Simulation summary

compound & space group & case & functional & remark & result & experiment \\
\hline
B20 NiSi & P213, cubic & -1.5% uniaxial strain along [110] & AM05 & - & computed energy gap 0.00 eV & unstrained NiSi (Pnma): band gap = 0 eV (metallic, no gap) \\
SrCr2As2 & I4/mmm, tetragonal & - & PBEsol & - & density of states N(E) averaged over approximately EF ± 0.2 eV 0.693 states/eV per atom; highest spin magnetic moment among all atomic sites 2.329 μB & ordered moment = 1.9 μB (polycrystal, for Cr, 12 K, neutron powder diffraction) \\
Cs2HgCl4 & P21, monoclinic & +1.6% biaxial strain in the (010) plane, other dimensions held & PBEsol & - & CBM effective mass 0.65 m0 & - \\
W3MoSe4Te4 & P3m1, trigonal & -3% biaxial strain in the (0001) plane & PBE & - & computed minimum direct band gap 0.985 eV & - \\
zinc-blende GaBi & F-43m & - & MACE-MPA-0 (machine-learned potential) & - & enthalpy of formation 0.01 eV per atom & - \\
SiSSe & P3m1 & +1.5% shear strain between [1-100] and [0001] & PBE+D3(BJ) & without LO-TO splitting & ω_max(Γ) 516 1/cm & - \\
L21 ScPd2In & - & - & LDA & - & mean atomic volume 16.5 Å3/atom & - \\
In2GaSb3 & I-4m2, tetragonal & - & PBEsol+D3 & - & K0 48 GPa & - \\
PtCu & C2, monoclinic & - & PET-OMat-S (machine-learned potential) & - & enthalpy of formation -0.11 eV per atom & - \\
Co2ZrSi2 & I4/mmm, tetragonal & +2% biaxial strain in the (001) plane & PBEsol & - & density of states N(E) averaged over approximately EF ± 0.2 eV 0.610 states/eV per atom; energy relative to the unstrained structure 11.24 meV per atom; average in-plane stress (tensile positive) 6.296 GPa & - \\
ZnSnPAs & I212121, orthorhombic & - & PBEsol & - & mean atomic volume 23.6 Å3/atom & - \\
W4Ag3 & Fmm2, orthorhombic & - & r2SCAN & - & mean atomic volume 16.4 Å3/atom & - \\
PtNi2GeSi2 & Pm, monoclinic & - & PBEsol & - & density of states N(E) averaged over approximately EF ± 0.4 eV 0.287 states/eV per atom & - \\
ZnSn2O5 & Cmcm & - & SevenNet-l3i5 (machine-learned potential) & - & mean atomic volume 13.7 Å3/atom & - \\
CdZnSSe & P3m1, trigonal & +0.75% biaxial strain in the (0001) plane & PBEsol+D3 & - & CBM effective mass 0.10 m0 & - \\
2H-WSe2 & P63/mmc, hexagonal & at 3 GPa & PW91 & - & computed minimum direct band gap 1.636 eV & WSe2 (P63/mmc) at ambient pressure: smallest direct gap = 1.69 eV (0 K, reflectance of the A exciton) \\